DFT results

With DFT-PBEsol, we obtain for B2 ScPt a volumetric mass density of 11.48 g/cm3, a mean nearest-neighbour (NN) spacing of 2.825 Å, a lattice parameter along the a axis of 3.262 Å and an average Pt-site bond length (8 nearest neighbors) of 2.825 Å. Experiment gives ScPt (Pm-3m) a = 3.268 Å (diffraction). With r2SCAN+rVV10, we obtain for GeBi3SbTe7 [P3m1, #156] (+1.2% equibiaxial strain in (0001)) a volume per atom of 33 Å³/atom.